Simulation summary

We ran PBEsol on L12 YIn₃ (pressure: 8 GPa) and found that its atomic volume is 21.5 Å^3/atom. In experiments on YIn3 (Pm-3m) at ambient pressure, the volume is 24.33 Å³/atom (diffraction).

When CdPb2S2Se (I4/mmm) is calculated with PBEsol, the atomic volume is 24.5 Å^3/atom.

We ran PET-OMAD-S (machine-learned potential) on zinc-blende BeS (F-43m) (-0.5% uniaxial strain along [110]) and found that its atomic volume is 14.1 Å^3/atom.

We ran LAK on zinc telluride (biaxially strained by -1.2% in the (001) plane) and found that its atomic volume is 29.7 Å^3/atom. Experiment gives unstrained ZnTe (F-43m) a volume of 28.08 Å³/atom (diffraction).

We ran RPBE on hcp Mg (P63/mmc) and found that its atomic volume is 23.5 Å^3/atom. In experiments on it, the volume is 23.24 Å³/atom (diffraction).

When SnCN₂ (R3̄m, no. 166) is calculated with PBEsol, the atomic volume is 15.9 Å^3/atom.

We ran rigid-ion Morse (force field) on rutile germanium dioxide (P4₂/mnm, no. 136) (biaxially strained by -1.2% in the (001) plane) and found that its atomic volume is 9.3 Å^3/atom. Experimentally, unstrained GeO2 (P42/mnm) has a volume of 9.21 Å³/atom (diffraction).

We ran PBEsol on AlBAs₂ (R3m, no. 160) (pressure: 5 GPa) and found that its atomic volume is 17.3 Å^3/atom.

When AuCuAl₂ (P3m1, no. 156) is calculated with r2SCAN, the atomic volume is 15.2 Å^3/atom.

When ordered Sn₀.₂₅Si₀.₇₅ (P4̄m2, no. 115) (biaxially strained by +0.75% in the (001) plane) is calculated with PBE, the atomic volume is 24.1 Å^3/atom.

When B1 hafnium nitride (pressure: 3 GPa) is calculated with PET-OMAD-S (machine-learned potential), the atomic volume is 11.2 Å^3/atom. When HfN (Fm-3m) at ambient pressure is measured, the volume is 11.53 Å³/atom (diffraction).

When cuprous oxide (Pn3̄m, no. 224) (pressure: 16 GPa) is calculated with SevenNet-l3i5 (machine-learned potential), the atomic volume is 11.4 Å^3/atom. In the lab, Cu2O (Pn-3m) at ambient pressure shows a volume of 12.97 Å³/atom (diffraction).